hexagonal La$_7$Pt$_3$ [#186] / r²SCAN / average volume per atom 31 Å3/atom
trigonal Ga$_4$N$_3$Sb [#156], P = 2 GPa / r²SCAN / average volume per atom 15 Å3/atom
MgPb3O4 [P4mm] / rev-vdW-DF2 / average volume per atom 19 Å3/atom
tetragonal La$_3$TiAl$_2$O$_9$ [#123] / GGA-PBEsol / average volume per atom 11 Å3/atom
B2 CoFe [#221] / GGA-PBEsol / average volume per atom 11 Å3/atom [experiment: volume 11.66 Å³/atom (diffraction)]
orthorhombic FeCo$_2$Ni$_4$Au [#25], ε$_{biax}$ = +2% in the (100) plane / EAM (force field) / average volume per atom 12 Å3/atom
rhombohedral Hf$_2$Zr$_2$TiS$_{10}$ [#166] / GGA-PBEsol / average volume per atom 18 Å3/atom
GaScBN3 [P3m1] / PET-OMAD-S (machine-learned potential) / average volume per atom 10 Å3/atom
tetragonal ordered GeS$_{0.5}$Te$_{0.5}$ [#123], P = 3 GPa / rVV10 / average volume per atom 24 Å3/atom
ZnSnBi2 [R3m] / GGA-PBEsol / average volume per atom 34 Å3/atom
monoclinic Mg$_3$Zn$_4$O$_7$ [#8], ordering with Cm symmetry, 48% of pairs unlike / r²SCAN / average volume per atom 12 Å3/atom
hexagonal TaGe [#194] / DFT-LDA (remark: doubtful) / average volume per atom 21 Å3/atom
barium hexafluorostannate [R3̄], +0.75% biaxial strain parallel to (0001) / PET-OMAD-S (machine-learned potential) / average volume per atom 15 Å3/atom
orthorhombic Mn$_2$Os$_5$B$_4$ [#55] / GGA-PBE / average volume per atom 11 Å3/atom
monoclinic Pt$_2$NiPdGe$_2$Si$_2$ [#6] / SevenNet-0 (machine-learned potential) / average volume per atom 15 Å3/atom
CaSnO2I2 [P4mm], at 2 GPa / PBE+D3(BJ) / average volume per atom 21 Å3/atom
rhombohedral Al$_4$NPAs$_2$ [#160] / PET-MAD-S 1.6 (machine-learned potential) / average volume per atom 19 Å3/atom
trigonal HfTa$_2$C$_3$ [#164], ε$_{biax}$ = -3.6% in the (0001) plane / GGA-PBE / average volume per atom 11 Å3/atom
Mn2Fe4CdPb [R-3m] / MACE-MPA-0 (machine-learned potential) / average volume per atom 14 Å3/atom
NiAs-type chromium monotelluride, ε$_{biax}$ = -1% in the (0001) plane / PET-OMat-S (machine-learned potential) (remark: not the ground state) / average volume per atom 23 Å3/atom [experiment: unstrained CrTe (P63/mmc): volume 21.31 Å³/atom (diffraction)]
trigonal ordered CdS$_{0.5}$Se$_{0.5}$ [#156] / GGA-PBEsol / average volume per atom 26 Å3/atom
fluorite-type SiO2 [Fm-3m] / GGA-PBE / average volume per atom 8 Å3/atom [experiment: SiO2 (P3121): volume 12.58 Å³/atom (diffraction)]
MgZn4SeTe4 [Imm2], +1.2% uniaxial strain along [001] / GGA-PBE / average volume per atom 29 Å3/atom
tetragonal Pt$_5$TlSi [#123] / GGA-PBEsol / average volume per atom 16 Å3/atom